Simulation summary

crystal & space group & system & method & remark & result & experimental value \\
\hline
cobalt germanide (Co$_{2}$Ge) & Pnma & +1.6% uniaxial strain along [010], other dimensions held & PET-OMat-S (machine-learned potential) & - & strain-induced change in total energy 2.924 meV per atom; tension-positive uniaxial stress 4.987 GPa & - \\
intermetallic Ru$_{5}$Pt$_{2}$Ni & R$\bar{3}$m & - & DFT (r2SCAN) & - & average volume per atom 14.1 Å³/atom & - \\
Li$_{2}$Ba$_{2}$PBi & P$\bar{6}$m2 & - & hybrid DFT (HSE06) & - & ΔE$_{f}$ -0.98 eV atom⁻¹ & - \\
Ti2FeIr2CuGa2 & I-4 & - & DFT (PBEsol) & - & crystal density 11.44 g/cm3; average nearest-neighbor distance 2.538 Å; lattice parameter along the a axis 5.860 Å; lattice parameter c 12.49 Å & - \\
lanthanum oxide (La$_{2}$O$_{3}$) & Pnma & -0.5% biaxial strain in the (100) plane & DFT (r2SCAN) & - & m$_{e}$* 0.82 m_0 & - \\
titanium vanadium nitride (Ti$_{3}$VN$_{4}$) & Cmmm & -1.5% biaxial strain in the (001) plane & DFT (PBEsol) & - & average volume per atom 8.9 Å³/atom & - \\
intermetallic SrYMg$_{4}$Pd$_{2}$ & Amm2 & - & DFT (r2SCAN) & - & D(E) averaged from about 0.2 eV below to about 0.2 eV above E$_{F}$ 0.567 states/eV per atom & - \\
intermetallic FeCo$_{3}$ & P4/mmm & - & SevenNet-l3i5 (machine-learned potential) & not the ground state & average volume per atom 10.8 Å³/atom & - \\
GaIn$_{7}$Te$_{3}$Se$_{5}$ & P3m1 & +1.5% biaxial strain in the (0001) plane & HSE06+D3 & - & average volume per atom 32.5 Å³/atom & - \\
hafnium tin platinum sulfide (HfSnPt$_{2}$S$_{8}$) & C2/m & - & r2SCAN+rVV10 & - & ΔE$_{f}$ -0.83 eV atom⁻¹ & - \\
intermetallic BaRhIrSn$_{2}$ & I$\bar{4}$m2 & -1.2% biaxial strain in the (100) plane & PET-OMAD-S (machine-learned potential) & - & average volume per atom 22.9 Å³/atom & - \\
Ti2FeIrCo2Al2 & P-4m2 & - & DFT (PBEsol) & - & transverse wave speed c$_{T}$ in a polycrystalline solid 3.207 km/s; elastic Debye temperature θ$_{D}$ 460.8 K & - \\
Sc3Ta2N5O2 & I4/mmm & - & hybrid DFT (HSE06) & - & calculated smallest valence-to-conduction band gap at the same k-point 1.161 eV & - \\
AlGaTe2 & P4/nmm & -0.5% biaxial strain in the (001) plane & AM05 & doubtful: the k-mesh, or the interpolation on it, may be too coarse & D(E) averaged from about 0.2 eV below to about 0.2 eV above E$_{F}$ 0.424 states/eV per atom & - \\
C16H4F6As2S2 & P-1 & - & HSE06+D3 & - & average volume per atom 13.0 Å³/atom & - \\
intermetallic TiRuAl$_{2}$ & F$\bar{4}$3m & +1.5% biaxial strain in the (111) plane & QSGW & - & calculated smallest valence-to-conduction band gap at the same k-point 0.758 eV & - \\
C$_{2}$H$_{3}$N & P2$_{1}$/c & at 1.5 GPa & PET-OMAD-S+D3(BJ) (machine-learned potential) & - & lowest ω$_{opt}$(Γ) (< 0 if imaginary) 77.79 1/cm & - \\
MgIn2Se4 & I-4 & - & mBEEF & doubtful: it includes the strain energy of another functional's geometry & ΔE$_{f}$ -0.83 eV atom⁻¹ & - \\
Fe6PtPdIr2 & P4mm & - & hybrid DFT (HSE06) & not the ground state; doubtful: it relaxed to a cell whose proportions differ from the given one's by over 8% & calculated bandgap 0.00 eV & - \\
vanadium molybdenum silicide (V$_{2}$MoSi) & Ama2 & - & DFT (r2SCAN) & - & ΔE$_{f}$ -0.52 eV atom⁻¹ & - \\
C$_{52}$H$_{32}$N$_{6}$ & P$\bar{1}$ & at 1.5 GPa & HSE06+D3 & - & average volume per atom 9.4 Å³/atom & C52H32N6 (P-1) at ambient pressure: volume 10.63 Å³/atom (295 K, diffraction) \\
intermetallic ScPtCuAl & F$\bar{4}$3m & - & DFT (r2SCAN) & - & lattice parameter along the a axis 6.265 Å; crystal density 8.928 g/cm3; average nearest-neighbor distance 2.713 Å & - \\
magnesium titanium nitride (MgTiN$_{2}$) & Pnma & - & DFT (PBEsol) & - & average volume per atom 11.3 Å³/atom & - \\
lithium bismuth selenide (Li$_{3}$BiSe$_{4}$) & I$\bar{4}$2m & - & PET-OMat-S (machine-learned potential) & - & lowest ω$_{opt}$(Γ) (< 0 if imaginary) 45.53 1/cm & - \\